Task: estimate the PET-OMAD-S (machine-learned potential) result for InBAsSb (#160) (remark: without LO-TO splitting).
Answer: highest Γ-point phonon frequency 587 cm^-1

Task: estimate the MACE-MPA-0 (machine-learned potential) result for zinc silicon nitride (#160) (remark: without LO-TO splitting).
Answer: highest Γ-point phonon frequency 967 cm^-1

Task: estimate the PET-OMat-S (machine-learned potential) result for gamma-molybdenum monocarbide (at 6 gigapascals) (remark: without LO-TO splitting).
Answer: highest Γ-point phonon frequency 601 cm^-1

Task: estimate the PET-OMAD-S (machine-learned potential) result for In₂Ga₂Al₃As₇ (#119) (remark: without LO-TO splitting).
Answer: highest Γ-point phonon frequency 366 cm^-1

Task: estimate the GGA-PBEsol result for fluorite-type CoSi2 (Fm-3m) (-1% uniaxial strain along [111]) (remark: without LO-TO splitting).
Answer: highest Γ-point phonon frequency 353 cm^-1

Q: What does GGA-PBE give for CaMg₂Sb₂ (#164) (uniaxial strain ∥ [112̄0]: +1%) (remark: without LO-TO splitting)?
A: The highest Γ-point phonon frequency is 239 cm^-1.

Q: What does PET-MAD-S 1.6 (machine-learned potential) give for InAlSb2 (P-4m2) (-2.25% biaxial strain in the (001) plane, other dimensions held) (remark: without LO-TO splitting)?
A: The highest Γ-point phonon frequency is 324 cm^-1.

Q: What does GGA-PBE give for LiCa4GaAs4 (Cm) (+2.4% uniaxial strain along [001], other dimensions held) (remark: without LO-TO splitting)?
A: The highest Γ-point phonon frequency is 453 cm^-1.

Task: estimate the PET-OMat-S (machine-learned potential) result for LiAlS2 (P3m1) (+3% biaxial strain in the (0001) plane) (remark: without LO-TO splitting).
Answer: highest Γ-point phonon frequency 536 cm^-1

Task: estimate the PBE+D3 result for tetragonal silver(I) iodide ((001)-plane biaxial strain: -1.5%) (remark: without LO-TO splitting).
Answer: highest Γ-point phonon frequency 125 cm^-1
In experiments on AgI (P63mc), the highest zone-centre phonon is 112 cm⁻¹ (nanostructure, Raman scattering).

Task: estimate the SevenNet-l3i5 (machine-learned potential) result for NaMgSb (#129) (remark: without LO-TO splitting).
Answer: highest Γ-point phonon frequency 221 cm^-1

Task: estimate the rigid-ion Morse (force field) result for SrCaZr₂O₆ (#123) (remark: without LO-TO splitting).
Answer: highest Γ-point phonon frequency 920 cm^-1

Q: What does Stillinger-Weber (force field) give for Zn₃Se₂Te (#44) (remark: without LO-TO splitting)?
A: The highest Γ-point phonon frequency is 324 cm^-1.

Q: What does GFN1-xTB (tight binding) give for SnSi5C6 (P3m1) (remark: without LO-TO splitting)?
A: The highest Γ-point phonon frequency is 866 cm^-1.

Q: What does CHGNet 0.3.0 (machine-learned potential) give for IrCu₂ (#164) ((0001)-plane biaxial strain: -1.5%) (remark: without LO-TO splitting)?
A: The highest Γ-point phonon frequency is 223 cm^-1.

Q: What does PET-MAD-S 1.6 (machine-learned potential) give for Ag₂ClI (#156) (remark: without LO-TO splitting)?
A: The highest Γ-point phonon frequency is 182 cm^-1.

Q: What does PET-OMAD-S (machine-learned potential) give for Al₃AsSb₂ (#156) (remark: without LO-TO splitting)?
A: The highest Γ-point phonon frequency is 345 cm^-1.

Task: estimate the GGA-PBE result for zinc-blende CdS (F-43m) (-0.75% uniaxial strain along [111]) (remark: without LO-TO splitting).
Answer: highest Γ-point phonon frequency 219 cm^-1
In experiments on CdS (F-43m), the highest zone-centre phonon is 246 cm⁻¹ (film, 4.1 nm, 100 K, in situ resonant Raman).

Task: estimate the MACE-MPA-0 (machine-learned potential) result for PtPd₂Ni₃Si₃ (#6) (remark: without LO-TO splitting).
Answer: highest Γ-point phonon frequency 403 cm^-1

Q: What does LDA give for indium(II) telluride (#187) (remark: without LO-TO splitting)?
A: The highest Γ-point phonon frequency is 209 cm^-1.

Q: What does GFN1-xTB (tight binding) give for Nb₂Mo₂S₇Se (#156) (remark: without LO-TO splitting)?
A: The highest Γ-point phonon frequency is 401 cm^-1.

Task: estimate the SevenNet-l3i5 (machine-learned potential) result for ZnCuO2 (P4/mmm) (remark: without LO-TO splitting).
Answer: highest Γ-point phonon frequency 707 cm^-1

Task: estimate the MACE-MPA-0+D3(BJ) (machine-learned potential) result for MgZnGe₂O₆ (#146) (remark: without LO-TO splitting).
Answer: highest Γ-point phonon frequency 669 cm^-1

Q: What does GGA-PBEsol give for CdZn4S5 (R3m) (remark: without LO-TO splitting)?
A: The highest Γ-point phonon frequency is 345 cm^-1.

Q: What does GGA-PBEsol give for xenotime-type scandium orthophosphate (uniaxial strain ∥ [110]: -0.75%) (remark: without LO-TO splitting)?
A: The highest Γ-point phonon frequency is 1055 cm^-1.

Q: What does GGA-PBEsol give for RuCoAl₂ (#123) ((001)-plane biaxial strain: -0.8%) (remark: without LO-TO splitting)?
A: The highest Γ-point phonon frequency is 387 cm^-1.

Q: What does PET-OMAD-S (machine-learned potential) give for α-quartz silicon dioxide ((0001)-plane biaxial strain: -1%) (remark: without LO-TO splitting)?
A: The highest Γ-point phonon frequency is 1123 cm^-1.
Measurements on unstrained SiO2 (P3221) find a highest zone-centre phonon of 1157 cm⁻¹ (1.5 K, infrared reflectivity fit).

Q: What does LDA give for cubic gallium(III) phosphide ((110)-plane biaxial strain: -1%) (remark: without LO-TO splitting)?
A: The highest Γ-point phonon frequency is 377 cm^-1.
Experiment gives unstrained GaP (zinc blende, F-43m) a highest zone-centre phonon of 367 cm⁻¹ (Raman spectroscopy).

Q: What does SevenNet-0 (machine-learned potential) give for TiMo₂SnSe₈ (#12) (remark: without LO-TO splitting)?
A: The highest Γ-point phonon frequency is 236 cm^-1.

Task: estimate the MACE-MPA-0+D3(BJ) (machine-learned potential) result for HfSeTe (P2/m) (-2.4% uniaxial strain along [100]) (remark: without LO-TO splitting).
Answer: highest Γ-point phonon frequency 189 cm^-1

Q: What does PET-OMAD-S (machine-learned potential) give for MgHgSeTe (#25) (remark: without LO-TO splitting)?
A: The highest Γ-point phonon frequency is 269 cm^-1.

Task: estimate the GGA-PBEsol result for Cd₂Zn₃Te₅ (#160) (remark: without LO-TO splitting).
Answer: highest Γ-point phonon frequency 193 cm^-1